DFT results

Ta [Fm-3m] by DFT-PBE => atomic volume 18.8 Å³/atom; vs observed: Ta (P-421m): volume 18.41 Å³/atom (diffraction)
Y2CaS4 [Fd-3m] by DFT-PBE => atomic volume 27.2 Å³/atom
AuAgGa2 [Fm-3m], at 6 GPa by PBEsol+D3(BJ) => atomic volume 15.5 Å³/atom
Si5C3Ge2 [Imm2] by PET-OMat-S (machine-learned potential) => atomic volume 14.1 Å³/atom
CoPtPdNi [Pmmm] by optB86b-vdW => atomic volume 13.0 Å³/atom
Ba8Sb4OH2 [I4/mmm], +2.4% biaxial strain in the (001) plane by PET-OMat-S (machine-learned potential) => atomic volume 36.4 Å³/atom
cubic diamond (C), +2% biaxial strain in the (110) plane by DFT-PBE => atomic volume 5.9 Å³/atom; vs observed: unstrained C (Fd-3m): volume 5.67 Å³/atom (313 K, diffraction)
MgCoO2 [P3m1] by PET-OMat-S (machine-learned potential) => atomic volume 12.3 Å³/atom
IrCu2Sn [R3m], at 2.5 GPa by DFT (LDA) => atomic volume 13.8 Å³/atom
Sc3TlB [Pm-3m], at 6 GPa by DFT-PBEsol => atomic volume 18.7 Å³/atom; vs observed: Sc3TlB (Pm-3m) at ambient pressure: volume 18.47 Å³/atom (diffraction)
ordered Ba0.5Ca0.5TiO3 [Pmm2] by DFT-PBEsol => atomic volume 12.2 Å³/atom
LaLuO3 [Pnma] by SevenNet-l3i5 (machine-learned potential) => atomic volume 14.7 Å³/atom
LaSbSc2O6 [R32], at 8 GPa by DFT-PBEsol => atomic volume 12.3 Å³/atom
InGa3Te4 [P3m1], -1% uniaxial strain along [1-100] by PBE+D3(BJ) => atomic volume 30.8 Å³/atom
BaAg2GeS4 [I-42m], +3% biaxial strain in the (001) plane by DFT-PBEsol => atomic volume 23.3 Å³/atom; vs observed: unstrained BaAg2GeS4 (I-42m): volume 23.36 Å³/atom (diffraction)
ordered Zr0.75Ti0.25Zn2 [R3m] by DFT-r2SCAN => atomic volume 16.1 Å³/atom